GGA-PBEsol gives tetragonal γ-lithium aluminate(001) (6.3 Å thick) a surface energy of 1.65 J/m2.

PBE+D3(BJ) gives a freestanding sheet of trigonal zirconium disulfide (P-3m1) (1 monolayer) a mean distance to the nearest neighbour of 2.562 Å, a height between the outermost atoms of 2.920 Å and a lattice constant a of 3.647 Å.

MACE-MPA-0 (machine-learned potential) gives trigonal WMo2Hf3C3N3 (P31m) a shear modulus (Hill average) of 92.08 GPa, a Young's modulus (Hill average) of 244.9 GPa, a highest zone-centre vibration of the computed cell of 491.2 cm⁻¹ and an energy of mixing from HfMoCN and HfWCN in the P3m1 structure of 1.625 meV/atom.

LDA predicts that orthorhombic ZnB2CSi (Pmn21) has an energy of formation of 0.46 eV/atom.

GGA-PBEsol gives In substituting for Cd in cubic perovskite CsCdF3 (Pm-3m) (1 in 7) a lattice constant a of 4.478 Å and a change in volume per atom of 1.050 %.

r²SCAN gives trigonal Ag2Au (P-3m1) (remark: doubtful) a density of states within about 0.4 eV of the Fermi level of 0.256 states/eV per atom.

GGA-PBE gives a neutral native Ge interstitial in cubic germanium nitride (I-43d) (28-atom cell, Ge-rich growth conditions) a defect formation energy of 7.79 eV.

GGA-PBEsol gives orthorhombic AlSc2N3 (Immm) a computed band gap of 0.38 eV.

SevenNet-l3i5 (machine-learned potential) predicts that rutile-type chromium dioxide(001) (5.8 Å thick) has a surface energy of 1.19 J/m2.

PET-MAD-S 1.6 (machine-learned potential) gives monoclinic MoWC (P21/c) a lowest optical phonon at the zone centre (negative if imaginary) of 96.51 cm⁻¹.

GGA-PBE gives cubic SnSi7Ge8 (F-43m) a computed band gap of 0.41 eV.

PET-OMat-S (machine-learned potential) predicts that a neutral vacancy on the W sublattice (next to 5 S and 1 Se) in monoclinic W3S4Se2 (Cm) (27-atom supercell, referenced to the pure elements) (remark: doubtful: it includes the strain energy of another functional's geometry) has a defect formation energy of 5.32 eV.

rev-vdW-DF2 gives I substituting for S in AlPS4 (I222) (25% I) a computed widest gap near the Fermi level of 1.640 eV and a computed gap between filled and empty levels of 0.000 eV.

SCC-DFTB (tight binding) predicts that 4H-Ag (P63/mmc) has a volume of 19.3 Å³/atom. As measured, it has a volume of 18.04 Å³/atom (diffraction).

GGA-PBEsol predicts that a neutral vacancy on the Ti sublattice in orthorhombic NbTiSi4 (F222) (36-atom supercell, referenced to the pure elements) has a defect formation energy of 4.12 eV.

GGA-PBE gives a Se dopant on a S site in rhombohedral manganese sulfide (R-3m) (on 1 of 14 sublattice sites) a computed widest gap near the Fermi level of 0.480 eV and a computed gap between filled and empty levels of 0.480 eV.